Formula & Space group & System & Theory & Remark & Result & lab value \\
\hline
hcp Ru & P63/mmc & +1.12% shear strain between [0001] and [1-100] & MACE-MPA-0 (machine-learned potential) & without LO-TO splitting & highest-frequency Γ mode without LO–TO splitting 203 cm^-1 & - \\
Y3Sc4AlN8 & No. 47 & - & PBEsol & - & cell volume per atom 12.1 Å^3/atom & - \\
CaMnSn & No. 129 & - & LAK & not the ground state & net magnetic moment μ 1.44 μB per atom & - \\
Au3CuNi2Sn2 & No. 38 & under uniaxial strain of -3.6% in the [100] direction & PET-OMat-S (machine-learned potential) & - & cell volume per atom 17.2 Å^3/atom & - \\
γ-Ni & - & nonmagnetic calculation & PBEsol & - & cell volume per atom 10.3 Å^3/atom & Ni (Fm-3m): volume 10.94 Å³/atom (diffraction) \\
alpha-Ge3N4 & - & - & PBEsol & - & bulk modulus K 174 GPa & bulk modulus 178 GPa (α) \\
NaBaHfBiO6 & F-43m & -2.25% uniaxial strain along [110] & PBE & - & cell volume per atom 14.5 Å^3/atom & - \\
cubic LaAlO3 & - & strained +2.25% in shear between [001] and [110] & WC & - & lowest zone-center optical phonon frequency (negative if imaginary) 150.5 cm^-1 & - \\
GaAlAsSb & No. 156 & - & PBE & - & a-axis length 4.210 angstrom; length of lattice vector c 6.950 angstrom; calculated density 4.566 g/cm3; avg. NN distance rNN 2.545 angstrom; minimum first-shell distance around Sb 2.626 angstrom; maximum first-shell Sb–neighbour separation r_max 2.703 angstrom & - \\
Cs2Pb2Cl3Br3 & P-4m2 & +2% biaxial strain in the (001) plane, other dimensions held & HSE06@PBE & - & calculated band gap Eg 2.34 eV & unstrained CsPbBr1.5Cl1.5 (alloy, Pnma): band gap 2.72 eV \\
CaGaGeH & P3m1 & - & r2SCAN & without LO-TO splitting & highest-frequency Γ mode without LO–TO splitting 1262 cm^-1 & - \\
AsSbSe2Te & No. 10 & - & PET-MAD-S 1.6+D3(BJ) (machine-learned potential) & - & arithmetic mean of the Voigt and Reuss shear moduli 20.08 GPa; VRH-averaged elastic modulus E 50.96 GPa; Poisson's ratio from the Hill-averaged bulk and shear moduli 0.269 & - \\
Co8Pt4Ge5 & No. 87 & - & PBE & - & a-axis length 9.084 angstrom; length of lattice vector c 5.499 angstrom & - \\
FeCoPt & No. 107 & - & PBEsol & - & near-Fermi-level density of states (DOS, window half-width ≈ 0.2 eV) 1.141 states/eV per atom; avg. Fermi velocity vF 2.939 10⁵ m/s; spin polarization near EF -57.19 %; maximum local spin moment 2.724 μ_B & - \\
NbAs2 & No. 12 & under uniaxial strain of -0.5% in the [100] direction & PET-OMat-S+D3(BJ) (machine-learned potential) & - & cell volume per atom 17.7 Å^3/atom & unstrained NbAs2 (C2/m): volume 18.01 Å³/atom (295 K, diffraction) \\
Sn3As4 & No. 176 & - & PET-MAD-S 1.6 (machine-learned potential) & - & cell volume per atom 33.0 Å^3/atom & - \\
Pb4Zr2Sb2O13 & No. 44 & under an applied pressure of 3 GPa & r2SCAN & - & calculated direct band gap 2.602 eV & - \\
L10 NiFe & No. 123 & (110) biaxial strain, ε = +2% & PBEsol & - & net magnetic moment μ 1.57 μB per atom & unstrained Fe0.5Ni0.5 (alloy, Fm-3m): saturation moment per atom 1.69 μB (experimental value quoted from Swartzendruber et al.) \\
WSSe & - & sheet & r2SCAN & - & directionally averaged hole effective mass (harmonic mean) 0.405 m0 & - \\
InGaNBi & P3m1 & - & r²SCAN+rVV10 & - & near-Fermi-level density of states (DOS, window half-width ≈ 0.2 eV) 0.187 states/eV per atom; avg. Fermi velocity vF 10.28 10⁵ m/s & - \\
Ba6V5PtO18 & P1 & - & PBE+U & - & E_form -2.74 eV per atom & - \\
tetragonal LiBO2 & - & under uniaxial strain of -1.5% in the [001] direction & LDA & - & mean high-frequency relative permittivity 2.967; isotropically averaged refractive index n(λ → ∞) 1.722; extraordinary minus ordinary refractive index 0.015 & - \\
Zr4WC5 & No. 166 & (0001) biaxial strain, ε = +1% & PET-OMAD-S (machine-learned potential) & - & elastic strain energy 3.457 meV/atom; average in-plane stress (tensile positive) 4.520 GPa & - \\
TaMoS4 & No. 187 & - & PBE+D3(BJ) & - & a-axis length 3.228 angstrom; length of lattice vector c 12.01 angstrom; calculated density 6.208 g/cm3; avg. NN distance rNN 2.433 angstrom; minimum first-shell distance around Mo 2.416 angstrom; maximum first-shell Mo–neighbour separation r_max 2.416 angstrom & - \\